First-principles data

optB86b-vdW predicts that cubic zirconium nitride has a N(E_F) of 0.336 states/eV per atom and a mean Fermi velocity ⟨v_F⟩ of 10.20 10⁵ m/s.
PBE+D3(BJ) predicts that Mg₆Cd₂S₅Se₃ (space group P3m1) has an average electron effective mass of 0.21 m_e.
DFT-PBEsol predicts that Ta₂W₂Ge₃Si₅ (space group Pm) has an avg. NN distance at the Ta site (10 neighbors) of 2.677 Å.
DFT (LDA) gives HfGeO4 (space group P-421m) a calculated minimum vertical band gap of 2.123 eV.
WC predicts that Ga₂Sc₅N₇ (space group R3̄m) has a V/N of 11 Å³ per atom.
DFT (LDA) gives ordered Ge₀.₂₅Si₀.₇₅O₂ (space group C2/m) (uniaxial strain ε = -1% along [001]) an a-axis length of 8.460 Å, a unit-cell parameter b of 5.459 Å, a unit-cell edge length c of 4.179 Å, a volumetric mass density of 4.902 g cm⁻³, a nearest-neighbor distance averaged over all atoms of 1.772 Å and a shortest Si–X distance (X in the first shell) of 1.756 Å.
DFT (LDA) predicts that antifluorite potassium selenide has an a-axis length of 7.453 Å, a volumetric mass density of 2.522 g cm⁻³ and a nearest-neighbor distance averaged over all atoms of 3.227 Å. As measured, it has a = 7.676 Å (antifluorite) and a density of 2.29 g/cm³.
DFT-HSE06 predicts that B20 manganese monosilicide has a magnetic moment of 0.5 μB/atom. In the lab, it shows a saturation moment per atom of 0.2 μB (cubic B20, single crystal, SQUID magnetometry).
MACE-MPA-0 (machine-learned potential) gives Sr2AlNbO6 (space group P4/mmm) (remark: without LO-TO splitting) an ω_max(Γ) of 695 1/cm.
DFT-PBEsol predicts that silver arsenide (Ag₃As) (space group P6₃/mmc) has a mean density of states in a window of roughly ±0.2 eV centred on E_F of 0.227 states/eV per atom.
PET-OMAD-S (machine-learned potential) gives Zn₆SnSeTe₆ (space group Cm) a lowest optical-branch frequency at the BZ center (negative for an imaginary mode) of -47.43 1/cm.
GFN1-xTB (tight binding) predicts that ordered Ga₀.₂Al₀.₈P (space group Cm) (+2% (001) biaxial strain) has an E(ε) − E(0) of 6.206 meV/atom and an average in-plane stress (tensile positive) of 2.276 GPa.
SCAN predicts that Au4InBi (space group P-6m2) (remark: doubtful: it includes the strain energy of another functional's geometry) has a ΔE_f of 0.1 eV/atom.
DFT-PBEsol predicts that B1 scandium nitride (+2% (001) biaxial strain) has a lowest optical-branch frequency at the BZ center (negative for an imaginary mode) of 241.7 1/cm.
DFT-PBE predicts that CdNiPr₄ (space group F4̄3m) has a V/N of 29 Å³ per atom.
PBE+D3 predicts that AlGaInSb₃ (space group Cm) (remark: without LO-TO splitting) has an ω_max(Γ) of 305 1/cm.